Al5Sn in Cmmm; PET-OMAD-S (machine-learned potential); compression modulus: 68 GPa
rhombohedral CdPb4STe4 in R-3m, -0.8% biaxial strain in the (0001) plane; HSE06 (remark: without LO-TO splitting); highest optical phonon frequency at Γ: 193 1/cm
Ag2SrCdCl6 in R3; PBEsol; CBM effective mass: 0.34 m₀
triclinic Cr3Rb3Se2S4 in P1; r²SCAN; enthalpy of formation: -1.2 eV per atom
monoclinic Hf3SrBaS8 in Cm; MACE-MPA-0 (machine-learned potential) (remark: without LO-TO splitting); highest optical phonon frequency at Γ: 341 1/cm
CaLaYZn in I4/mmm; PET-OMat-S (machine-learned potential); polycrystalline shear modulus in the Voigt-Reuss-Hill approximation: 16.35 GPa; E_VRH: 41.30 GPa; elastic stiffness coefficient c11: 58.55 GPa; elastic stiffness coefficient c12: 15.12 GPa; elastic stiffness coefficient c13: 21.09 GPa; elastic stiffness coefficient c33: 34.91 GPa
trigonal VZnF6 in P312; r²SCAN; ρ: 4.136 g/cc; average nearest-neighbor distance: 1.871 Å; cell parameter a: 4.834 Å; lattice parameter c: 4.569 Å; ⟨d_NN⟩ (V site, 6-fold coordination): 1.849 Å
tetragonal In2LaBa in P4/mmm; vdW-DF-cx (remark: doubtful: it includes the strain energy of another functional's geometry); enthalpy of formation: -0.5 eV per atom
rhombohedral SnNa2GeCl6 in R3; PBEsol; polycrystalline shear modulus in the Voigt-Reuss-Hill approximation: 4.41 GPa; E_VRH: 11.47 GPa; elastic stiffness coefficient c11: 16.98 GPa; elastic stiffness coefficient c12: 9.78 GPa; elastic stiffness coefficient c13: 5.90 GPa
cubic Cu2ScLa in Fm-3m; LDA (remark: doubtful); mean Fermi speed: 2.632 10⁵ m/s
trigonal GaInScN3 in P3m1, +1.5% uniaxial strain along [0001]; TM; theoretical band gap E_g: 1.6 eV
rhombohedral manganese (Mn) in R-3m, -1% biaxial strain in the (0001) plane; PET-OMAD-S (machine-learned potential); wavenumber of the lowest-lying optical phonon at the Brillouin zone centre (negative if imaginary): 133.4 1/cm
isoferroplatinum (Pt3Fe); LDA (remark: not the ground state); average volume per atom: 14 Å³ per atom; vs measured: volume = 14.42 Å³/atom (diffraction)
tetragonal AlCu5Ag2 in I4/mmm; HSE06 (remark: doubtful: it includes the strain energy of another functional's geometry); enthalpy of formation: 0.0 eV per atom
rhombohedral AlCdAsS in R3m; LDA; average volume per atom: 23 Å³ per atom
Ba2FeCd in R3m; PBEsol; average volume per atom: 38 Å³ per atom
tetragonal HgNaSbSe4 in I-4, on the lattice of NaHgSbS4; r²SCAN; static dielectric constant ε_0: 12
tetragonal Si3Ge2Sn in I-4m2, -2.4% uniaxial strain along [001]; r2SCAN+rVV10; average volume per atom: 23 Å³ per atom
tetragonal Pb2FrF5 in I4/mmm; r²SCAN; theoretical band gap E_g: 4.1 eV
trigonal Au9Ti2Hf in P-3m1; r²SCAN; magnetic moment per atom: 0.4 μB per atom
cubic Zr4PN3 in Pm-3m; PBEsol; compression modulus: 216 GPa
orthorhombic VScO2Cl2 in Pmm2; HSE06+D3(BJ) (remark: doubtful: it includes the strain energy of another functional's geometry); ΔE_mix vs. Pmmn ScOCl and Pmmn VOCl: 18.18 meV/atom
MoSi2-type PdZr2; r²SCAN; mean density of states in a window of roughly ±0.2 eV centred on E_F: 0.640 states/eV per atom; mean Fermi speed: 4.510 10⁵ m/s; polycrystalline shear modulus in the Voigt-Reuss-Hill approximation: 51.01 GPa; E_VRH: 135.4 GPa; elastic stiffness coefficient c11: 210.6 GPa; elastic stiffness coefficient c12: 87.55 GPa
hexagonal silicon carbide (SiC) in P-6m2, +0.5% uniaxial strain along [11-20]; GFN1-xTB (tight binding); strain energy: 0.426 meV/atom; σ (uniaxial, tension positive): 1.710 GPa
Ta3ZrVN5 in P3m1; r2SCAN+SOC; average volume per atom: 11 Å³ per atom
tetragonal V2Se in P4/nmm; BEEF-vdW; mean density of states in a window of roughly ±0.4 eV centred on E_F: 0.841 states/eV per atom
monoclinic La2Gd2ON3 in Pm; BEEF-vdW; mean density of states in a window of roughly ±0.2 eV centred on E_F: 0.247 states/eV per atom; DOS spin polarization near E_F: -20.36 %; maximum local spin moment: 6.771 Bohr magnetons
Na2ThAs2 in P-3m1; WC (remark: doubtful); hole effective mass (harmonic mean over directions): 0.939 m₀
trigonal IrLiS2 in P-3m1; r²SCAN; average lattice thermal conductivity at room temperature: 13.72 W/m·K; κ_L perpendicular to c at room temperature: 19.50 W/m·K; lattice thermal conductivity in the c direction at room temperature: 2.180 W/m·K; mean phonon thermal conductivity κ_ph at room temperature, excluding phonon-isotope scattering: 13.87 W/m·K
tetragonal Y2SiS in P4/mmm; r²SCAN; average volume per atom: 23 Å³ per atom
cubic VSi in P213; LDA (remark: doubtful: it includes the strain energy of another functional's geometry); enthalpy of formation: -0.5 eV per atom
gahnite (zinc aluminate), -1.5% uniaxial strain along [110]; r²SCAN; strain energy: 1.998 meV/atom; σ (uniaxial, tension positive): -4.551 GPa